Calculated properties

According to HSE06 hybrid DFT, triclinic LiGdCd10O8S4 in No. 1 has a computed energy gap of 1.56 eV.

According to r2SCANh, Zn16ReP7N24 in Pm has a computed energy gap of 1.57 eV.

At the r2SCAN meta-GGA level, Li2SnO3 in C2/c shows a computed energy gap of 3.50 eV.

At the r2SCAN meta-GGA level, tetragonal RuRh2Si4 in No. 98 shows a computed energy gap of 0.00 eV.

According to HSE06 hybrid DFT, monoclinic K3BiO in No. 12 has a computed energy gap of 0.94 eV.

At the HSE06+D3 level, tetragonal Cd2TeSe in No. 115 shows a computed energy gap of 1.42 eV.

At the HSE06 hybrid DFT level, tetragonal BaBeTe2 in No. 122 shows a computed energy gap of 1.71 eV.

According to HSE06 hybrid DFT, triclinic FeSi16H12 in No. 2 has a computed energy gap of 2.28 eV.

According to HSE06 hybrid DFT, Y2MgTe4 in Pnma has a computed energy gap of 1.96 eV.

At the HSE06 hybrid DFT level, triclinic Mg2FeRu(P2O7)2 in No. 2 shows a computed energy gap of 2.91 eV.

At the r2SCAN meta-GGA level, trigonal NaLi12Cu5Sn6 in No. 156 shows a computed energy gap of 0.00 eV.

According to HSE06 hybrid DFT, LaGe30MoTe32 in R3m has a computed energy gap of 0.00 eV.

At the HSE06 hybrid DFT level, PbHgZn5In8Se20 in I-4 shows a computed energy gap of 1.04 eV.

According to r2SCAN meta-GGA, hexagonal RuIr2Zn9 in No. 194 has a computed energy gap of 0.00 eV.

At the HSE06 hybrid DFT level, monoclinic CuPSe2 in No. 15 shows a computed energy gap of 1.27 eV.

At the r2SCAN meta-GGA level, orthorhombic Hf2Rh5Ga in No. 55 shows a computed energy gap of 0.00 eV.

At the r2SCAN meta-GGA level, orthorhombic Cs2BaAu4 in No. 71 shows a computed energy gap of 0.00 eV.

At the r2SCAN+rVV10 level, monoclinic CsKPtTe2S in No. 11 shows a computed energy gap of 0.70 eV.

At the DD-RSH-CAM with spin-orbit coupling level, orthorhombic ScGaN2 in No. 33 shows a computed energy gap of 4.85 eV.

At the r2SCAN meta-GGA level, monoclinic Rb2Hf5TaN9 in No. 8 shows a computed energy gap of 2.43 eV.

At the r2SCAN meta-GGA level, triclinic NaSi13C12H9 in No. 1 shows a computed energy gap of 2.86 eV.

At the DD-r2SCANH with spin-orbit coupling level, KCuU2V2O12 in Pc shows a computed energy gap of 2.79 eV.

According to HSE06 hybrid DFT, La2GaAlO6 in R-3 has a computed energy gap of 5.90 eV.

Measurements on In0.5Ga0.5N (alloy, wurtzite, P63mc) find a band gap of 1.75 eV (film, 295 K, optical absorption). At the HSE06 hybrid DFT level, InGaN2 in P3m1 shows a computed energy gap of 1.14 eV.

At the HSE06 hybrid DFT level, Ca3Sc2Si3O12 in Ia-3d shows a computed energy gap of 6.03 eV.

At the HSE06 hybrid DFT level, triclinic OsAs2Se in No. 1 shows a computed energy gap of 0.75 eV.

In experiments on CsMgCl3 (P63/mmc), the band gap is 8.5 eV. At the r2SCAN+rVV10 level, hexagonal CsMgCl3 in No. 194 shows a computed energy gap of 6.16 eV.

According to HSE06 hybrid DFT, Bi4Si3O11(O2) in C2 has a computed energy gap of 4.92 eV.

At the HSE06 hybrid DFT level, cubic TiSn6O8 in No. 216 shows a computed energy gap of 2.44 eV.

At the HSE06+D3 level, monoclinic LiCd2InS4 in No. 12 shows a computed energy gap of 2.34 eV.

At the HSE06 hybrid DFT level, orthorhombic CaSn2O3 in No. 62 shows a computed energy gap of 2.11 eV.

At the r2SCAN+U level, tetragonal Ba2ScMoO6 in No. 139 shows a computed energy gap of 0.74 eV.